Crystal; Space group; Theory; Result; experimental value
ScSnF5; C2/c, monoclinic; DFT (r2SCAN); E_f -3.43 eV atom⁻¹; -
Ag2In2Bi; P4/mbm, tetragonal; DFT (r2SCAN); E_f 0.07 eV atom⁻¹; -
C32H30Cl4N4O4; P-1, triclinic; r2SCAN+rVV10; "n(C 2p) per atom summed over filled states 2.7; occupied C 2p band centre relative to the VBM -4.74 eV; n(H 1s) per atom summed over filled states 0.6; occupied H 1s band centre relative to the VBM -5.33 eV; n(O 2p) per atom summed over filled states 4.7; occupied O 2p band centre relative to the VBM -3.98 eV"; -
Ba6AgIn2N; P21/c, monoclinic; DFT (r2SCAN); "n(Ba 5p) per atom summed over filled states 6.0; occupied Ba 5p band center relative to the Fermi level -14.16 eV; n(Ag 4d) per atom summed over filled states 9.9; occupied Ag 4d band center relative to the Fermi level -5.25 eV; n(In 5s) per atom summed over filled states 1.7; occupied In 5s band center relative to the Fermi level -4.82 eV"; -
alpha-V4As3; -; DFT (r2SCAN); V/N 15.3 A^3/atom; V4As3 (C2/m): volume = 15.09 Å³/atom (diffraction)
Li4NiPdO6; C2, monoclinic; r2SCAN+U; E_f -1.56 eV atom⁻¹; -
Bi3AsO7; C2221, orthorhombic; DFT (r2SCAN); "EFG tensor eigenvalue Vzz for As 8.68 ×10²¹ V/m²; asymmetry parameter η of the As EFG tensor 0.21; magnitude of e²qQ/h at the As site 65.2 MHz; highest nuclear quadrupole resonance frequency of arsenic 32.9 MHz"; -
Sc3Co2IrSn3; P-62m, hexagonal; DFT (r2SCAN); Fermi-level density of states 0.44 per eV per atom; -
Ga7AlAs8; F-43m; r2SCAN with spin–orbit coupling; "depth of the split-off band below the valence-band maximum 0.32 eV; SOC-induced valence-band spin splitting 0.00 meV; conduction band spin-splitting energy 0.00 meV"; -
Sr2Pd6ZnSi; C2/m; DFT (r2SCAN); Fermi-level density of states 0.32 per eV per atom; -
C24H22Cl2N4O6; P-1, triclinic; r2SCAN+rVV10; electron effective mass m* 38.00 m0; -
CrPaTiO6; P-31c, trigonal; r2SCAN+U; "convex hull distance ΔE_hull 219 meV/atom; crystallographic density Dx 6.81 g/cm³; formation energy per atom including spin-orbit coupling -3.097 eV atom⁻¹"; -
LaFe2Ga; Pmma; DFT (r2SCAN); "n(Ga 4s) per atom summed over filled states 1.3; occupied Ga 4s band center relative to the Fermi level -6.50 eV; n(Ga 4p) per atom summed over filled states 2.3; occupied Ga 4p band center relative to the Fermi level -2.20 eV"; -
K4TlCe3Se8; R-3m, rhombohedral; r2SCAN+rVV10; "magnetization 0.055 T; electron spin polarisation at εF 86 %"; -
La3Ta2P2N4; I4/mmm; DFT (r2SCAN); E_f -1.55 eV atom⁻¹; -
Ti5Pt4Zn; P4/mmm; DFT (r2SCAN); "minimum Ti–Pt interatomic distance 2.77 Å; minimum Ti–Zn interatomic distance 2.79 Å"; -
YMnCo3B; P6/mmm; DFT (r2SCAN); "magnitude of e²qQ/h at the Co site 43.4 MHz; highest nuclear quadrupole resonance frequency of cobalt 9.30 MHz; EFG tensor eigenvalue Vzz for B -0.33 ×10²¹ V/m²; asymmetry parameter η of the B EFG tensor 0.00; magnitude of e²qQ/h at the B site 0.322 MHz; highest nuclear quadrupole resonance frequency of boron 0.161 MHz"; -
YGaAl; C2/m, monoclinic; DFT (r2SCAN); compression modulus 81 GPa; -
Mn2Pt2O7; Fd-3m, cubic; r2SCAN+U; "interband part of Im ε(ω) at a photon energy of 0.5 eV 15; interband part of Im ε(ω) at a photon energy of 0.75 eV 18; interband part of Im ε(ω) at a photon energy of 1 eV 9.3; interband part of Im ε(ω) at a photon energy of 1.25 eV 6.4; interband part of Im ε(ω) at a photon energy of 1.5 eV 4.0; interband part of Im ε(ω) at a photon energy of 2 eV 3.6"; -
Ca2TiRh4As3; P-4m2; DFT (r2SCAN); "shear modulus G 47.5 GPa; tensile modulus 127 GPa; Poisson's coefficient ν 0.34; crystallographic density Dx 7.18 g/cm³; modulus of hydrostatic compression 134 GPa; Ranganathan–Ostoja-Starzewski anisotropy index 0.29"; -
CsHgIn2Br8; R-3, rhombohedral; r2SCAN+rVV10; "n(In 5p) per atom summed over filled states 1.5; n(Br 4p) per atom summed over filled states 5.4; occupied Br 4p band centre relative to the VBM -2.93 eV"; -
Nb6IrGa; Pm-3; DFT (r2SCAN); "EFG tensor eigenvalue Vzz for Nb -8.47 ×10²¹ V/m²; asymmetry parameter η of the Nb EFG tensor 0.95; magnitude of e²qQ/h at the Nb site 65.6 MHz; highest nuclear quadrupole resonance frequency of niobium 10.1 MHz; EFG tensor eigenvalue Vzz for Ir 0.00 ×10²¹ V/m²; EFG tensor eigenvalue Vzz for Ga 0.00 ×10²¹ V/m²"; -
SrV10O15; Cmce, orthorhombic; r2SCAN+U; net magnetic moment μ 0.00 μB per atom; -
Sr5Zn4Al; P4/mmm, tetragonal; DFT (r2SCAN); resistivity–mean free path product along the worst axis 21.0 ×10⁻¹⁶ Ω m²; -